DFT results

compound & symmetry & case & theory & remark & result & experiment \\
\hline
delta-niobium(III) nitride & - & on the lattice of ZrN & MACE-MPA-0 (machine-learned potential) & - & longitudinal acoustic velocity (polycrystalline average) 5.394 km/s; v$_t$ (polycrystal) 2.406 km/s; Debye temperature from elastic wave velocities 350.7 K & unstrained NbN (Fm-3m): Debye temperature 363 K (calorimetric, heat capacity); unstrained NbN (hexagonal epsilon-NbN, P63/mmc): longitudinal speed of sound 8.77 km/s (ceramic, 300 K, ultrasonic interferometry), transverse speed of sound 4.91 km/s (ceramic, 300 K, ultrasonic interferometry) \\
ReMoS$_3$Se & P3m1 & +1.5% uniaxial strain along [1-100] & r²SCAN & - & DOS within ~0.2 eV of E$_F$ 0.438 states/eV per atom & - \\
Li$_2$GeS$_3$ (lithium metathiogermanate) & Cc & - & SevenNet-0 (machine-learned potential) & - & min. optical phonon freq. at Γ (imag. as negative) 69.18 1/cm & - \\
Al$_3$As$_2$Sb & Imm2 & - & HSE06 & - & calculated E$_g$^dir 1.863 eV & - \\
ordered GaP$_{0.875}$As$_{0.125}$ & F$\bar{4}$3m & +0.75% biaxial strain in the (111) plane & PET-OMat-S (machine-learned potential) & - & V/N 21.5 Å³ per atom & - \\
ordered GaP$_{0.5}$Sb$_{0.5}$ & P3m1 & at 3 GPa & PET-MAD-S 1.6 (machine-learned potential) & without LO-TO splitting & maximum zone-center phonon frequency (no LO-TO splitting) 363 1/cm & - \\
Ga$_4$W & Immm & - & PBE & - & D$_{calc}$ 8.666 g/cm³; mean nearest-neighbor separation 2.484 Å; length of lattice vector a 4.005 Å; lattice constant b 5.941 Å; c-axis length 7.453 Å; average distance from the W site to its 12 nearest neighbors 2.861 Å & - \\
InAlAsSb & Pmm2 & on the lattice of InAlPSb & PBE & - & shear modulus (VRH average) 27.32 GPa; Young's modulus E in the Hill approximation 71.69 GPa & - \\
ZnSe (zinc monoselenide) & - & - & PBE & doubtful & ⟨ε$_∞$⟩ 7.385 & electronic permittivity 6.1 (300 K) \\
Na$_3$InO$_2$ & Pmmm & - & PBE & - & DOS within ~0.4 eV of E$_F$ 0.259 states/eV per atom & - \\
SnZrGeSi$_3$N$_8$ & R3m & +2.4% uniaxial strain along [0001] & r²SCAN & - & length of lattice vector a 5.802 Å; c-axis length 15.07 Å; D$_{calc}$ 5.430 g/cm³; mean nearest-neighbor separation 1.911 Å; shortest center-to-vertex distance in the Ge coordination polyhedron 1.852 Å; largest Ge–ligand distance in the first coordination shell 1.852 Å & - \\
ordered Cd$_{0.5}$Hg$_{0.5}$S & P$\bar{4}$m2 & -1.5% biaxial strain in the (001) plane & MACE-MPA-0 (machine-learned potential) & - & energy relative to the unstrained structure 1.421 meV/atom; ⟨σ$_∥$⟩ (tension positive) -0.569 GPa & - \\
MnNiCl4 & Cmmm & - & r²SCAN & - & net magnetic moment μ 0.50 μB per atom & - \\
LaPd2As2 & P4/mmm & - & PET-OMat-S (machine-learned potential) & - & formation enthalpy -0.86 eV atom⁻¹ & - \\
Sn$_2$LaKO$_6$ & P4/mmm & +1.6% biaxial strain in the (001) plane & MACE-MPA-0 (machine-learned potential) & - & V/N 14.1 Å³ per atom & - \\
GaAlAsBi & I2$_1$2$_1$2$_1$ & +1% biaxial strain in the (001) plane & PBEsol & - & V/N 27.2 Å³ per atom & - \\
MgO (magnesium monoxide) & R$\bar{3}$m & - & rigid-ion Morse (force field) & - & total energy with respect to the NaCl-type structure 54.15 meV/atom & - \\
CsCl-type caesium bromide & - & - & SevenNet-0 (machine-learned potential) & - & shear modulus (VRH average) 6.09 GPa; Young's modulus E in the Hill approximation 15.68 GPa; C11 26.45 GPa; C12 5.17 GPa; C44 4.12 GPa; isotropic Poisson ratio (VRH) 0.287 & shear modulus 8.8 GPa (cubic, polycrystal, 293 K), Young's modulus 23.4 GPa (polycrystal, 220 K, Hill average computed from single-crystal elastic constants), C11 31 GPa (cesium chloride, single crystal), C12 8.4 GPa (CsCl type, single crystal, 298 K), C44 7.5 GPa (CsCl structure, single crystal, 298 K, adiabatic, ultrasonic), Poisson's ratio 0.263 (CsCl type, single crystal, 286 K, Hill average of single-crystal constants, ultrasonic pulse) \\
Sc4AlBN6 & P3m1 & - & PBEsol & - & formation enthalpy -1.32 eV atom⁻¹ & - \\
ordered Hf$_{0.25}$Zr$_{0.75}$Si$_2$ & C222 & - & PET-MAD-S 1.6 (machine-learned potential) & - & formation enthalpy -0.52 eV atom⁻¹ & - \\
ZrTaN$_2$ & P3m1 & at 1.5 GPa & PBE & - & ΔV/V -0.782 % & - \\
VZr$_3$Ba$_4$O$_{12}$ & P4/mmm & - & PBE+U & - & length of lattice vector a 4.198 Å; c-axis length 16.55 Å & - \\
PbWS3Se & P3m1 & - & LDA & - & DOS within ~0.2 eV of E$_F$ 0.359 states/eV per atom & - \\
ordered Mg$_{0.5}$Zn$_{0.5}$S$_{0.5}$Se$_{0.5}$ & P3m1 & - & HSE06@PBE & - & calculated E$_g$^dir 2.726 eV & - \\